Q: What does PBE+U give for W2MoO9 (space group Cmmm, orthorhombic)?
A: The polycrystalline shear modulus in the Voigt-Reuss-Hill approximation is 109.1 GPa, the Young's modulus (Voigt–Reuss–Hill average) is 269.7 GPa, the Poisson's ratio from the Hill-averaged bulk and shear moduli is 0.236, the longitudinal wave speed cL in a polycrystal is 7.586 km s⁻¹, the transverse sound velocity vt of the polycrystalline aggregate is 4.458 km s⁻¹ and the Debye temperature ΘD from the average sound velocity is 592.4 K.

Task: estimate the GGA-PBEsol result for B4AsN3 (space group P-43m, cubic).
Answer: polycrystalline shear modulus in the Voigt-Reuss-Hill approximation 236.3 GPa, Young's modulus (Voigt–Reuss–Hill average) 548.2 GPa, energy of mixing ΔE_mix (reference states: BAs and BN, both in space group F-43m) 673.1 meV per atom, Poisson's ratio from the Hill-averaged bulk and shear moduli 0.160, empirical Vickers hardness estimate 35.69 GPa and longitudinal wave speed cL in a polycrystal 11.62 km s⁻¹

Q: What does MACE-MPA-0 (machine-learned potential) give for Mo2WTaP4 (space group Amm2, orthorhombic)?
A: The polycrystalline shear modulus in the Voigt-Reuss-Hill approximation is 140.3 GPa, the Young's modulus (Voigt–Reuss–Hill average) is 352.2 GPa and the Poisson's ratio from the Hill-averaged bulk and shear moduli is 0.256.

As measured, GaSb (F-43m) has a shear modulus of 34.2 GPa (isotropic average of measured elastic constants), a Young's modulus of 76 GPa (cubic, 298 K), a C11 of 88.5 GPa (ZnS type, single crystal, adiabatic), a C12 of 40.4 GPa (single crystal, 298 K, adiabatic), a C44 of 43.16 GPa (298 K, ultrasonic wave velocities) and a Poisson's ratio of 0.3 (sphalerite).
Q: What does GGA-PBEsol give for zinc-blende gallium antimonide (remark: doubtful: the k-mesh, or the interpolation on it, may be too coarse)?
A: The polycrystalline shear modulus in the Voigt-Reuss-Hill approximation is 20.93 GPa, the Young's modulus (Voigt–Reuss–Hill average) is 54.22 GPa, the elastic constant C11 is 70.17 GPa, the elastic constant C12 is 31.16 GPa, the elastic constant C44 is 21.93 GPa and the Poisson's ratio from the Hill-averaged bulk and shear moduli is 0.295.

Q: What does PET-OMat-S (machine-learned potential) give for Zn3TeN4 (space group Pmn21, orthorhombic)?
A: The polycrystalline shear modulus in the Voigt-Reuss-Hill approximation is 70.89 GPa, the Young's modulus (Voigt–Reuss–Hill average) is 180.1 GPa, the ω_max(Γ) of the simulation cell is 651.8 cm-1, the Poisson's ratio from the Hill-averaged bulk and shear moduli is 0.270, the longitudinal wave speed cL in a polycrystal is 6.094 km s⁻¹ and the transverse sound velocity vt of the polycrystalline aggregate is 3.419 km s⁻¹.

Task: estimate the SevenNet-0 (machine-learned potential) result for ordered In0.2Ga0.8P0.2Sb0.8 (space group Cm, monoclinic).
Answer: polycrystalline shear modulus in the Voigt-Reuss-Hill approximation 16.81 GPa, Young's modulus (Voigt–Reuss–Hill average) 44.60 GPa, Poisson's ratio from the Hill-averaged bulk and shear moduli 0.327, empirical Vickers hardness estimate 2.538 GPa, longitudinal wave speed cL in a polycrystal 3.549 km s⁻¹ and transverse sound velocity vt of the polycrystalline aggregate 1.800 km s⁻¹

Task: estimate the PET-OMat-S (machine-learned potential) result for Al3In3P3SbAs2 (space group Pm, monoclinic).
Answer: polycrystalline shear modulus in the Voigt-Reuss-Hill approximation 30.77 GPa, Young's modulus (Voigt–Reuss–Hill average) 78.40 GPa, ω_max(Γ) of the simulation cell 398.9 cm-1, energy of mixing ΔE_mix (reference states: InAlPAs and InAlPSb, both in space group Pmm2) 5.404 meV per atom, Poisson's ratio from the Hill-averaged bulk and shear moduli 0.274 and empirical Vickers hardness estimate 4.646 GPa

Task: estimate the GGA-PBE result for ordered Cd0.5Hg0.5Se0.5Te0.5 (space group P3m1, trigonal) (remark: doubtful).
Answer: polycrystalline shear modulus in the Voigt-Reuss-Hill approximation 12.16 GPa, Young's modulus (Voigt–Reuss–Hill average) 32.99 GPa, elastic constant C11 55.23 GPa, elastic constant C12 34.26 GPa, elastic constant C13 24.91 GPa and elastic constant C33 65.49 GPa

Q: What does rigid-ion Morse (force field) give for SnGeSi6O16 (space group Fmmm)?
A: The polycrystalline shear modulus in the Voigt-Reuss-Hill approximation is 138.4 GPa, the Young's modulus (Voigt–Reuss–Hill average) is 358.8 GPa, the ω_max(Γ) of the simulation cell is 1013 cm-1 and the energy of mixing ΔE_mix (reference states: GeSi3O8 and SnSi3O8, both in space group Pmmm) is -0.216 meV per atom.

Task: estimate the PET-OMat-S (machine-learned potential) result for Ni7Pt5FeMn3 (space group P2, monoclinic).
Answer: polycrystalline shear modulus in the Voigt-Reuss-Hill approximation 89.98 GPa, Young's modulus (Voigt–Reuss–Hill average) 229.8 GPa, ω_max(Γ) of the simulation cell 268.4 cm-1 and energy of mixing ΔE_mix (reference states: Fe4Pt5Ni7 and Mn4Pt5Ni7, both in space group Cmm2) -3.790 meV per atom

Q: What does PET-OMAD-S (machine-learned potential) give for SnCSi4 (space group P1)?
A: The polycrystalline shear modulus in the Voigt-Reuss-Hill approximation is 53.12 GPa, the Young's modulus (Voigt–Reuss–Hill average) is 135.1 GPa, the ω_max(Γ) of the simulation cell is 730.1 cm-1, the energy of mixing ΔE_mix (reference states: SnSi2 and CSi2, both in space group Cm) is 40.70 meV per atom, the Poisson's ratio from the Hill-averaged bulk and shear moduli is 0.272 and the longitudinal wave speed cL in a polycrystal is 6.724 km s⁻¹.

Task: estimate the MACE-MPA-0 (machine-learned potential) result for MoFeSi2 (space group P21, monoclinic).
Answer: polycrystalline shear modulus in the Voigt-Reuss-Hill approximation 89.35 GPa and Young's modulus (Voigt–Reuss–Hill average) 228.4 GPa

Task: estimate the GGA-PBE result for Hg2ZnS3 (space group Imm2).
Answer: polycrystalline shear modulus in the Voigt-Reuss-Hill approximation 20.14 GPa, Young's modulus (Voigt–Reuss–Hill average) 53.94 GPa, ω_max(Γ) of the simulation cell 289.9 cm-1, Poisson's ratio from the Hill-averaged bulk and shear moduli 0.339, longitudinal wave speed cL in a polycrystal 3.599 km s⁻¹ and transverse sound velocity vt of the polycrystalline aggregate 1.776 km s⁻¹

Task: estimate the PET-OMat-S+D3(BJ) (machine-learned potential) result for ordered BiSbSe0.5Te2.5 (space group Pm, monoclinic).
Answer: polycrystalline shear modulus in the Voigt-Reuss-Hill approximation 18.02 GPa and Young's modulus (Voigt–Reuss–Hill average) 46.53 GPa

Q: What does PET-OMat-S (machine-learned potential) give for PdNiGeSi (space group Pmn21)?
A: The polycrystalline shear modulus in the Voigt-Reuss-Hill approximation is 49.79 GPa and the Young's modulus (Voigt–Reuss–Hill average) is 133.1 GPa.

Task: estimate the PBE+D3(BJ) result for cubic perovskite strontium stannate.
Answer: polycrystalline shear modulus in the Voigt-Reuss-Hill approximation 90.71 GPa, Young's modulus (Voigt–Reuss–Hill average) 221.9 GPa, elastic constant C11 267.1 GPa, elastic constant C12 66.88 GPa, elastic constant C44 84.92 GPa and Poisson's ratio from the Hill-averaged bulk and shear moduli 0.223

Q: What does PET-MAD-S 1.6 (machine-learned potential) give for Cd2NF (space group R-3m, rhombohedral)?
A: The polycrystalline shear modulus in the Voigt-Reuss-Hill approximation is 26.66 GPa, the Young's modulus (Voigt–Reuss–Hill average) is 73.30 GPa, the elastic constant C11 is 166.2 GPa, the elastic constant C12 is 80.16 GPa, the elastic constant C13 is 68.84 GPa and the elastic constant C33 is 123.6 GPa.

Q: What does GGA-PBE give for ordered In0.75Ga0.25Sb (space group P-43m, cubic)?
A: The polycrystalline shear modulus in the Voigt-Reuss-Hill approximation is 20.03 GPa, the Young's modulus (Voigt–Reuss–Hill average) is 51.17 GPa, the ω_max(Γ) of the simulation cell is 182.5 cm-1, the energy of mixing ΔE_mix (reference states: InSb and GaSb, both in space group F-43m) is 10.35 meV per atom, the Poisson's ratio from the Hill-averaged bulk and shear moduli is 0.277 and the empirical Vickers hardness estimate is 3.024 GPa.

Task: estimate the PET-OMat-S (machine-learned potential) result for Pd6SiGe2 (space group P-6, hexagonal).
Answer: polycrystalline shear modulus in the Voigt-Reuss-Hill approximation 41.66 GPa, Young's modulus (Voigt–Reuss–Hill average) 114.4 GPa, ω_max(Γ) of the simulation cell 302.5 cm-1 and energy of mixing ΔE_mix (reference states: Pd2Ge and Pd2Si, both in space group P-62m) 6.942 meV per atom

Q: What does PET-OMAD-S (machine-learned potential) give for TiWO5 (space group Pmn21)?
A: The polycrystalline shear modulus in the Voigt-Reuss-Hill approximation is 51.79 GPa and the Young's modulus (Voigt–Reuss–Hill average) is 139.1 GPa.

Task: estimate the PET-OMat-S (machine-learned potential) result for SnCdSb2 (space group P3m1, trigonal).
Answer: polycrystalline shear modulus in the Voigt-Reuss-Hill approximation 12.28 GPa, Young's modulus (Voigt–Reuss–Hill average) 33.02 GPa, elastic constant C11 56.67 GPa, elastic constant C12 37.27 GPa, elastic constant C13 17.88 GPa and elastic constant C33 60.17 GPa

Task: estimate the MACE-MPA-0 (machine-learned potential) result for InAgAu (space group R3m, rhombohedral).
Answer: polycrystalline shear modulus in the Voigt-Reuss-Hill approximation 11.19 GPa, Young's modulus (Voigt–Reuss–Hill average) 31.70 GPa, elastic constant C11 63.64 GPa, elastic constant C12 53.77 GPa, elastic constant C13 64.73 GPa and elastic constant C33 119.8 GPa

Q: What does PET-MAD-S 1.6 (machine-learned potential) give for sodium phosphide (Na3P) (space group Immm, orthorhombic)?
A: The polycrystalline shear modulus in the Voigt-Reuss-Hill approximation is 17.07 GPa, the Young's modulus (Voigt–Reuss–Hill average) is 42.55 GPa, the Poisson's ratio from the Hill-averaged bulk and shear moduli is 0.247, the longitudinal wave speed cL in a polycrystal is 5.009 km s⁻¹, the transverse sound velocity vt of the polycrystalline aggregate is 2.905 km s⁻¹ and the Debye temperature ΘD from the average sound velocity is 350.6 K.

Q: What does LDA give for zinc-blende germanium carbide?
A: The polycrystalline shear modulus in the Voigt-Reuss-Hill approximation is 157.0 GPa, the Young's modulus (Voigt–Reuss–Hill average) is 373.9 GPa, the elastic constant C11 is 346.7 GPa, the elastic constant C12 is 128.8 GPa, the elastic constant C44 is 200.6 GPa and the Poisson's ratio from the Hill-averaged bulk and shear moduli is 0.191.